DFT results

When ZrNbGe₂ (Immm) is calculated with PBE, the formation energy per atom is -0.4 eV per atom.
We ran rSCAN on RbSr2AsI2 (P-6m2) and found that its average electron effective mass is 0.27 mₑ.
When AgAl₃ (Pm-3m) is calculated with PBEsol, the bulk modulus B_0 is 92 GPa.
When B35 FeGe is calculated with r2SCAN, the density of states within about 0.2 eV of the Fermi energy is 0.519 states/eV per atom, the spin polarization ratio near the Fermi energy is -1.00 % and the highest spin magnetic moment among all atomic sites is 2.408 Bohr magnetons. When it is measured, the ordered moment is 1.6 μB (single crystal, for Fe, 4.2 K, single-crystal neutron diffraction).
When cubic PbZrO₃ (Pm-3m) is calculated with PBEsol, the formation energy per atom is -2.5 eV per atom.
We ran r2SCAN on Ag3In4 (I4/mmm) (+1.5% uniaxial strain along [001]) and found that its atomic volume is 22 Å³ per atom.
We ran PBEsol on SiO₂ (P6₂22) (remark: without LO-TO splitting) and found that its highest optical phonon frequency at Γ is 1179 cm⁻¹. Experimentally, SiO2 (rutile (stishovite), P42/mnm) has a highest zone-centre phonon of 967 cm⁻¹ (Raman scattering).
When ordered In₀.₅Al₁.₅O₃ (Cm) is calculated with SevenNet-l3i5 (machine-learned potential), the bulk modulus B_0 is 152 GPa.
When NaZnHF₂ (Pmmm) is calculated with SevenNet-0 (machine-learned potential) (remark: without LO-TO splitting), the highest optical phonon frequency at Γ is 1855 cm⁻¹.
When Ni₃Sn₄ (C2/m) is calculated with LDA, the density of states within about 0.2 eV of the Fermi energy is 0.398 states/eV per atom.
We ran PBEsol on Ni₂AgCuSn₄ (P2/m) and found that its density of states within about 0.2 eV of the Fermi energy is 0.409 states/eV per atom.
When CsRbPdBr₅Cl (Imm2) is calculated with PBEsol, the atomic volume is 31 Å³ per atom.
We ran PBE on Li₅TaO₅ (C2/m) (ε_[100] = -0.8%, uniaxial) and found that its calculated bandgap energy is 3.7 eV.
We ran WC on PtTe (P4₂/mmc) and found that its formation energy per atom is 0.1 eV per atom.
We ran PBE+U on Ba₄MnCoO₆ (Cc) and found that its formation energy per atom is -2.5 eV per atom.
We ran rSCAN on NbAs (Fm-3m) and found that its density of states within about 0.2 eV of the Fermi energy is 0.824 states/eV per atom.
We ran PBE on Pb₂CeWS₆ (P4/mmm) (remark: doubtful) and found that its magnetization M is 0.1 Bohr magnetons per atom.
When MoC (P6₃/mmc) (pressurized to 10 GPa) is calculated with PBE, the density of states within about 0.4 eV of the Fermi energy is 0.347 states/eV per atom.
When an ultrathin sheet of MgSn₂O₃ (uniaxial Δa/a_0 = +4% at fixed transverse dimensions, with a the shortest lattice vector) is calculated with HSE06@PBE, the calculated bandgap energy is 3.2 eV.
When In₂GaSb₃ (Imm2) is calculated with PET-OMat-S (machine-learned potential), the modulus of rigidity (Hill average) is 19.34 GPa, the E_Hill is 49.52 GPa, the Hill-averaged Poisson ratio is 0.281, the hardness (Vickers, empirical estimate) is 2.920 GPa, the aggregate compressional wave velocity V_P is 3.436 km/s and the v_t (polycrystal) is 1.898 km/s.
We ran PBE on Co₂AlBi (P2₁) (ε_[010] = +1%, uniaxial) and found that its lattice parameter a is 4.884 angstrom, its lattice parameter b is 5.014 angstrom, its c lattice constant is 4.970 angstrom, its density is 9.657 g/cc, its nearest-neighbor distance averaged over all atoms is 2.485 angstrom and its shortest Al–X distance (X in the first shell) is 2.404 angstrom.
We ran PBE on Zr₂OsCu (P4/mmm) (ε_[110] = -0.8%, uniaxial) and found that its E_strained − E_unstrained is 0.593 meV/atom and its uniaxial stress (tension positive) is -1.284 GPa.
We ran PBE+U on Gd2CuGe2O8 (Cm) and found that its formation energy per atom is -2.7 eV per atom.
We ran EAM (force field) on Ta₂MoCo₉ (R3m) and found that its atomic volume is 12 Å³ per atom.